DFT results

We ran HSE06@PBE on the (110) face of zinc-blende SiGe (hydrogen-terminated film, 9.9 Å thick) and found that its calculated E_g is 1.70 eV. When Si0.5Ge0.5 (alloy, amorphous) is measured, the optical gap is 1.43 eV (film, hydrogenated a-Si,Ge:H, about 50 at.% Ge, magnetron sputtered, Tauc plot).
When the (11-20) face of MoN (molybdenum mononitride) in P63/mmc, No. 194 (4.2 Å thick film) is calculated with PBEsol, the electronic DOS in a window of about ±0.2 eV centered on the Fermi energy is 0.466 states/eV per atom.
When the (11-20) face of ZnScInO4 in R3m, No. 160 (8.5 Å thick film) is calculated with PBE (remark: doubtful: it includes the strain energy of another functional's geometry), the surface energy γ is 1.12 J/m².
We ran r²SCAN on Ge2Sb4SeTe7 in Cm, No. 8 (remark: doubtful: it includes the strain energy of another functional's geometry) and found that its enthalpy of formation is -0.11 eV per atom.
When the (11-20) face of AuNiMn2Sb2 in R3m, No. 160 (8.6 Å thick film) is calculated with PBE, the magnetic moment is 1.48 μB/atom.
We ran PBE on the (001) face of NiPdSi2 in P21/m, No. 11 (5.9 Å thick film) and found that its surface energy γ is 1.63 J/m².
We ran PBEsol on the (11-20) face of Ba2N (dibarium nitride) in R-3m, No. 166 (10.1 Å thick film) and found that its electronic DOS in a window of about ±0.2 eV centered on the Fermi energy is 0.386 states/eV per atom.
When YTaO4 in C2/m is calculated with PBEsol, the volumetric mass density is 6.114 g cm⁻³, the mean NN distance is 1.971 Å, the a-axis length is 13.45 Å, the b-axis length is 3.964 Å, the unit-cell parameter c is 7.093 Å and the angle β between the conventional lattice vectors a and c is 106.5 degrees. Experimentally, YTaO4 (phase not stated) has a density of 7.5 g/cm³ (Nb-activated phosphor).
When an isolated sheet of SnSTe in P3m1, No. 156 (5 monolayers) is calculated with LDA, the electronic DOS in a window of about ±0.2 eV centered on the Fermi energy is 0.328 states/eV per atom.
When Ga8As7S in P-4m2, No. 115 (distant dopant pair) is calculated with PBEsol (remark: doubtful), the pairwise interaction energy ΔE_int (positive = repulsive) is 0.071 eV.
We ran PBEsol on the V(Pd)^{0} defect (6-fold site) in Pd2KO3 in R-3m, No. 166 (24-atom simulation cell) (remark: doubtful: the moment doesn't fit the electron count, so bands are partly filled on this k-mesh) and found that its net magnetic moment of the simulation cell (spin only) is 1.584 μB and its highest spin magnetic moment among all atomic sites is 0.173 μB.
When the (11-20) face of GaInAsSb in R3m, No. 160 (6.6 Å thick film) is calculated with PBE, the calculated E_g (direct) is 0.484 eV.
When Ni2CoSi6 in Immm, No. 71 is calculated with PBEsol, the electronic DOS in a window of about ±0.2 eV centered on the Fermi energy is 0.147 states/eV per atom.
When the Se(Bi) defect in In3AlAs3Bi in Amm2, No. 38 (1/4 substitution) is calculated with PET-OMat-S (machine-learned potential), the substitution energy E_sub is -1.67 eV.
We ran rev-vdW-DF2 on an isolated sheet of GeBiSbTe4 in P21/m, No. 11 (1 layer thick) and found that its conduction band minimum below the vacuum level is 4.34 eV.
We ran LDA on the (11-20) face of CuPt-ordered AlInP2 in R3m, No. 160 (10.1 Å thick film) and found that its calculated E_g is 1.10 eV. Measurements on Al0.5In0.5P (alloy, F-43m) find a smallest direct gap of 2.69 eV (film, 5 K).
When CoLi6Cl8 in I4/mmm, No. 139 is calculated with PBEsol, the highest spin magnetic moment among all atomic sites is 2.463 μB.
We ran r²SCAN on the Si(Al) defect (4-fold site) in Al2CTe in R3m, No. 160 (1/32 substitution) and found that its substitution energy E_sub is 1.23 eV.
When Zr3Hf in P63/mmc, No. 194 is calculated with PBE (remark: doubtful: it includes the strain energy of another functional's geometry), the enthalpy of formation is 0.01 eV per atom.
We ran PET-MAD-S 1.6 (machine-learned potential) on the Al(In)^{0} defect (site 2 of 2) in AlGa2In2As5 in Cm, No. 8 (30-atom host supercell, chemical potentials taken from the elemental phases) and found that its E_form is -0.59 eV.
We ran r2SCAN+D3(BJ) on a sheet of hexagonal GaTe in P63/mmc (1 layer) (remark: doubtful: it includes the strain energy of another functional's geometry) and found that its enthalpy of formation is -0.37 eV per atom.
When the (10-10) face of hexagonal SnPt (7.1 Å thick film) is calculated with r²SCAN, the work function Φ is 4.46 eV.
When V6CoNi in Pm-3 is calculated with WC, the electronic DOS in a window of about ±0.4 eV centered on the Fermi energy is 1.088 states/eV per atom.
We ran HSE06@PBE on Ga2AlP3 in P3m1 and found that its calculated E_g (direct) is 2.618 eV.